DFT results

At the PBEsol level, NaSiBO₄ (space group I-4) shows a cell volume per atom of 10.8 Å3/atom. When NaSiBO4 (P63) is measured, the volume is 10.25 Å³/atom (diffraction).

According to r2SCAN, Ti₆Sn₂C₅ (space group P-3m1) has a cell volume per atom of 12.7 Å3/atom.

At the r²SCAN+U level, CsRbCo2O4 (space group I-4) shows a cell volume per atom of 17.2 Å3/atom.

At the r2SCAN level, K₄NaAlO₄ (space group I-4) shows a cell volume per atom of 17.3 Å3/atom.

According to HSE06, Pr₂OSe₂ (space group P2₁/c) has a cell volume per atom of 23.9 Å3/atom. Measurements on it find a volume of 23.31 Å³/atom (diffraction).

At the r²SCAN+rVV10 level, TlHfSeS (space group P3m1) shows a cell volume per atom of 25.6 Å3/atom.

At the r2SCAN level, PrRu₂P₂ (space group I4/mmm) shows a cell volume per atom of 17.2 Å3/atom.

At the r2SCAN level, ScHfV2Si2 (space group I4mm) shows a cell volume per atom of 16.3 Å3/atom.

At the r2SCAN level, Mg₃Pd₁₃Sb₂ (space group P4/mmm) shows a cell volume per atom of 16.5 Å3/atom.

According to r²SCAN+rVV10, BaPdBiH (space group P3m1) has a cell volume per atom of 23.9 Å3/atom.

At the r2SCAN level, YCu2 (space group P6/mmm) shows a cell volume per atom of 18.2 Å3/atom. Experimentally, YCu2 (Imma) has a volume of 18.07 Å³/atom (diffraction).

According to r2SCAN, PrFeSi₃ (space group I4mm) (NM calculation) has a cell volume per atom of 16.6 Å3/atom.

According to PBE, Cs₃Ba₅Au₁₀Sn₂ (space group R-3m) has a cell volume per atom of 38.1 Å3/atom.

According to r2SCAN, NdZn2 (space group Imma) has a cell volume per atom of 21.1 Å3/atom. Experiment gives it a volume of 21.44 Å³/atom (diffraction).

According to r2SCAN, Ca₅YPt₂ (space group P-1) has a cell volume per atom of 30.9 Å3/atom.

According to r²SCAN+rVV10, LiCu₂P₂ (space group I4/mmm) has a cell volume per atom of 14.0 Å3/atom. When it is measured, the volume is 14.43 Å³/atom (diffraction).